Simulation summary

[DFT (PBEsol)] calcium disilicide, (11-20) film, with a thickness of about 8 Å: cell parameter a = 4.793 Å, cell length b = 6.711 Å, average distance from each atom to its closest neighbor = 2.624 Å, out-of-plane distance between the outermost atoms = 6.316 Å
[PBE+D4] disilicon dinitride oxide (110) surface (space group Cmc21), 4.7 Å thick layer: ionization energy = 6.77 eV
[DFT (PBEsol)] Ta3Mo2C5 (tantalum molybdenum carbide) (space group Immm): formation energy from the elements = -0.37 eV per atom
[PBE+D3(BJ)] MoW3S4Se4 (space group P1), V_Se^{×} (site 4 of 4), supercell of 24 atoms: average outward displacement of the defect's nearest neighbors = -0.067 Å, maximum host-atom displacement = 0.109 Å
[DFT (PBEsol)] WSiC2 (11-20) surface (space group P3m1), 6.2 Å thick layer: average distance from each atom to its closest neighbor = 1.877 Å, film thickness measured between the outermost atomic centers = 5.024 Å, minimum nearest-neighbour distance = 1.769 Å
[PET-OMAD-S (machine-learned potential)] YSc2InN4 (yttrium scandium indium nitride) (space group I-4m2): elastic modulus C44 = 124.6 GPa
[DFT (PBE)] Ru3HgC (ruthenium mercury carbide) (space group R-3m): V/N = 13.8 Å^3/atom
[DFT (PBE)] GeSb2Te4, neutral Sb vacancy (site 1 of 2) in a sheet, 28-atom cell: out-of-plane distance between the outermost atoms = 11.02 Å, average outward displacement of the defect's nearest neighbors = -0.060 Å, maximum host-atom displacement = 0.514 Å
[r2SCAN meta-GGA] W4GaInCu2O16 (space group C2) (remark: doubtful): electron effective mass m* = 2.03 m_e
[DFT-LDA] hexagonal WO3 (space group P6/mmm) (remark: doubtful: it includes the strain energy of another functional's geometry): formation energy from the elements = -2.42 eV per atom [experimental value: WO3 (monoclinic, P21/c): formation enthalpy -842.7 kJ/mol (298 K)]
[DFT (PBEsol)] corundum-type Ti2O3 (space group R-3c): cell parameter a = 5.043 Å, lattice constant c = 13.88 Å, density = 4.683 g/cm^3, average distance from each atom to its closest neighbor = 2.000 Å, minimum nearest-neighbour distance = 2.000 Å [experimental value: a = 5.148, c = 13.636 Å (298 K), density 4.486 g/cm³ (298 K)]
[DFT (PBE)] iridium oxide, (100) film, thickness ≈ 11 Å, Se substituted for the outermost O: WF = 4.93 eV